Compound, Space group, System, Theory, Result, experiment
epsilon-iron monosilicide, -, "molybdenum atom occupying a silicon lattice site, substituted fraction x = 1/16", MACE-MPA-0 (machine-learned potential), substitution energy 1.90 eV, -
β-NaS, P63/mmc, -, r²SCAN, E_form -1.03 eV/atom, "formation enthalpy -398 kJ/mol for Na2S2 (powder, 298.15 K, experimental value quoted from the National Bureau of Standards tables)"